First-principles data

Calculations on a (110)-oriented AlFeMnW surface (F4̄3m, no. 216) (thickness t = 6.2 Å) with HSE (remark: doubtful: it includes the strain energy of another functional's geometry) yield a surface energy of 1.9 J m⁻².

With r²SCAN, we obtain for the (010) surface of Ba4Ag2O (P21/m) (11.7 Å film) an average nearest-neighbor distance ⟨d_NN⟩ of 2.738 Å, a height difference between the highest and lowest nuclei in the film of 11.54 Å and a shortest interatomic distance of 2.390 Å.

With r2SCAN+D3(BJ)-ATM, we obtain for the (001) surface of Ti2Rh (Cmcm) (6.5 Å film) an electronic density of states near the Fermi level (within about 0.2 eV) of 1.287 states/eV per atom.

Calculations on the Pt(Si) defect (site 1 of 2) in alpha-N₄Si₃ (P31c, no. 159) (substitution level 1/12) with GGA-PBEsol yield a theoretical ε(lowest unoccupied) − ε(highest occupied) of 0.529 eV.

With GGA-PBEsol, we obtain for CaSrTe₄ (P4/nbm, no. 125) a volume of 32 Å^3/atom.

Calculations on the (11-20) surface of RuTlTeO6 (P312) (7.9 Å film) with mTASK (remark: doubtful) yield an E_vac − E_F of 5.8 eV.

With r²SCAN, we obtain for a (010)-oriented Bi₂IInS₄ surface (C2/m, no. 12) (thickness t = 5.9 Å) an ionization potential of 5.7 eV.

Calculations on AlNbO₄ (I4₁md, no. 109) with SevenNet-0 (machine-learned potential) yield a G_Hill of 96.46 GPa, a Young's modulus E in the Hill approximation of 250.4 GPa, an elastic constant C11 of 363.5 GPa, an elastic constant C12 of 70.93 GPa, an elastic constant C13 of 152.2 GPa and an elastic constant C33 of 407.7 GPa.

Calculations on the Ir(Hg) defect in zincblende HgSe (F4̄3m, no. 216) (substitution level 1/16) with AM05 (remark: doubtful: it includes the strain energy of another functional's geometry) yield an energy of substitution of 2.2 eV.

With HSE, we obtain for a (101)-oriented CoSiTa₄ surface (P4/mcc, no. 124) (thickness t = 3.9 Å) an electronic density of states near the Fermi level (within about 0.2 eV) of 0.674 states/eV per atom.

With HSE, we obtain for the (110) surface of CrCo2Ge (Fm-3m) (4.0 Å film) (remark: doubtful: it includes the strain energy of another functional's geometry) a surface energy of 2.0 J m⁻².

Measurements on undoped CuO4W (triclinic, wolframite-related, P-1) find a band gap of 2.3 eV (300 K, optical absorption). Calculations on the Ir(W) defect in triclinic CuO₄W (P1̄, no. 2) (substitution level 1/4) with BEEF-vdW (remark: not the ground state; doubtful: the moment doesn't fit the electron count, so bands are partly filled on this k-mesh) yield a theoretical largest eigenvalue gap in the neighborhood of the Fermi level of 1.527 eV and a theoretical ε(lowest unoccupied) − ε(highest occupied) of 0.000 eV.

With PET-MAD-S 1.6 (machine-learned potential), we obtain for the neutral Si(Sn) defect (site 2 of 2) in Si₅Sn (P3m1, no. 156) (tin-rich, 36 atoms/cell) a formation energy E_f of -0.8 eV.

With GGA-PBEsol, we obtain for Mo₃Nb₂Ta (Pmma, no. 51) a minimum optical phonon frequency ω_min at the Γ point (imaginary modes negative) of 73.50 cm^-1.

Calculations on the (100) surface of SrIrBN (P4/nmm) (5.6 Å film) with HSE yield an electronic density of states near the Fermi level (within about 0.2 eV) of 0.252 states/eV per atom.

With GGA-PBEsol, we obtain for Cu₅Sc (P6/mmm, no. 191) an elastic constant C33 of 241.0 GPa, an elastic constant C44 of 50.34 GPa and a Poisson's ratio (Voigt–Reuss–Hill average) of 0.325.